* trigonal Al₅GaSb₆ (P3m1), tin-for-aluminum substitution (site 1 of 5), 1 in every 15 substituted: r2SCAN (remark: doubtful) ΔE_sub 1.27 eV
* trigonal HfSSe (P3m1), atomically thin sheet, 1 layer thick: PBE+D3(BJ) electron affinity 4.98 eV
* monoclinic HfGeSi₄N₈ (Pm): GFN1-xTB (tight binding) atomic volume 11.9 Å³ per atom
* 1T-germanium diiodide, atomically thin sheet, 2 monolayers: rev-vdW-DF2 (remark: doubtful) m_h* (harmonic average over directions) 1.333 m_e
* trigonal RuWSi (P31m), aluminum-for-silicon substitution (3-fold site), 1 in every 9 substituted: r²SCAN+SOC (remark: doubtful: the average over energy may be far from the value at the Fermi level itself, and can even change the other way) electronic DOS in a window of about ±0.4 eV centered on the Fermi energy 0.777 states/eV per atom
* NiCu (Pm-3m): PBE (remark: doubtful) electronic DOS in a window of about ±0.2 eV centered on the Fermi energy 1.248 states/eV per atom, spin polarisation near the Fermi level -55.82 %
* (11-20)-oriented rhombohedral NiCuSeTe surface (R3m), film 3.7 angstroms in thickness: MACE-MPA-0 (machine-learned potential) specific surface energy 0.18 J/m2
* Mg2SnSiN4 (I-4), (100) surface, 11.8 Å film: vdW-DF-C09 (remark: doubtful: it includes the strain energy of another functional's geometry) specific surface energy 3.05 J/m2
* monoclinic WNbS₂Se₂ (Cm): PBE+D3(BJ) average interlayer spacing 6.023 Å
* (1 1 0)-oriented orthorhombic SnHfS₄ surface (Imma), film 10.4 angstroms in thickness: HSE06@PBE ionization potential 6.87 eV
* tetragonal Fe₂CuSr₃O₆ (P4/mmm), neutral vacancy on the oxygen sublattice (next to 2 Fe), supercell of 48 atoms: PBEsol electronic DOS in a window of about ±0.4 eV centered on the Fermi energy 0.450 states/eV per atom, spin polarisation near the Fermi level -62.68 %, net magnetic moment of the simulation cell (spin only) 23.93 μ_B, maximum atom-resolved spin moment 2.569 μ_B
* gallium(III) arsenide, silicon-for-gallium substitution, 1 in every 16 substituted: PBE a-axis lattice constant 5.779 Å, average distance from the dopant site to its 4 nearest neighbors 2.443 Å, relative change in volume per atom 0.568 %
* orthorhombic SiSeS (I2₁2₁2₁): PBE calculated band gap 2.51 eV
* trigonal VNbN₂ (P3m1): PBE electronic DOS in a window of about ±0.2 eV centered on the Fermi energy 0.567 states/eV per atom, Fermi-surface average of v_F 2.615 10⁵ m/s
* ScGaGeSiO7 (P1), Sn substituting for Ge, 1 in 4: HSE06 calculated largest energy gap near the Fermi level 5.254 eV, calculated electronic gap between occupied and empty levels 5.254 eV
* TiTaAl6 (P4/mmm), W substituting for Ti, under +1% of biaxial strain in the (001) plane, 1 in 4: PBE a-axis lattice constant 3.887 Å, c 8.521 Å, average distance from the dopant site to its 12 nearest neighbors 2.826 Å, relative change in volume per atom -0.685 %
* monoclinic Sn₂MgO₃ (C2/m), atomically thin sheet, 1 layer thick: PET-OMat-S+D3(BJ) (machine-learned potential) cleavage energy 0.35 J/m2
* (1 0 0)-oriented orthorhombic Si₅CGe₄ surface (Imm2), film 7.5 angstroms in thickness: PBE ionization potential 4.69 eV
* tetragonal ordered InSb₀.₅As₀.₅ (P-4m2): PET-OMat-S (machine-learned potential) incompressibility 44 GPa
* Hg3SeTe2 (P3m1), neutral H interstitial, 24-atom cell: PBEsol largest atomic shift in the host crystal 0.677 Å
* SnC3Si12 (P3m1): PET-OMat-S (machine-learned potential) incompressibility 88 GPa
* M'-yttrium tantalate: PBE atomic volume 12.6 Å³ per atom; vs expt.: volume 12.21 Å³/atom (diffraction)
* cubic manganese disulfide (Pa-3): PBE a-axis lattice constant 5.520 Å, ρ 4.703 g/cm³, mean nearest-neighbour distance 2.283 Å, minimum nearest-neighbour distance 2.274 Å; vs expt.: MnS2 (hauerite, Pa-3): density 3.46 g/cm³ (from specific gravity)
* monoclinic GaInAl₂Te₂Se₂ (C2): AM05 (remark: doubtful: the cell and its end members may not have kept one structure) energy of mixing ΔE_mix (reference states: In₃GaTe₂Se₂ and Al₃GaTe₂Se₂, both in space group C2) -56.74 meV per atom
* trigonal AlMn₈Nb₃ (P3m1): PBE electronic DOS in a window of about ±0.4 eV centered on the Fermi energy 1.254 states/eV per atom, spin polarisation near the Fermi level 1.48 %, maximum atom-resolved spin moment 0.996 μ_B
* (1 0 0)-oriented orthorhombic barium metatantalate surface (Pbam), film 12.2 angstroms in thickness: LDA (remark: doubtful: it includes the strain energy of another functional's geometry) specific surface energy 0.99 J/m2
* hexagonal NbTaSe₂Te₂ (P-6m2): PBE (remark: doubtful) electronic DOS in a window of about ±0.4 eV centered on the Fermi energy 0.788 states/eV per atom
* hexagonal Pb₂RbPBr₂ (P-6m2), selenium-for-bromine substitution, dopant: Se, 12.5%: LDA (remark: doubtful: the moment doesn't fit the electron count, so bands are partly filled on this k-mesh) net magnetic moment of the simulation cell (spin only) 0.663 μ_B, maximum atom-resolved spin moment 0.137 μ_B
* IrSe2 (C2/m): r2SCAN atomic volume 19.6 Å³ per atom; vs expt.: IrSe2 (Pnma): volume 19.35 Å³/atom (diffraction)
* (0 1 0)-oriented oP10-iron tetraboride surface, film 7.9 angstroms in thickness: PBEsol (remark: doubtful) specific surface energy 3.97 J/m2
* alpha-cesium lead tribromide: GW (G₀W₀@PBE) calculated band gap 2.72 eV
* SnSi (I-4m2), (100) surface, 8.0 Å film: PBE electron work function 4.25 eV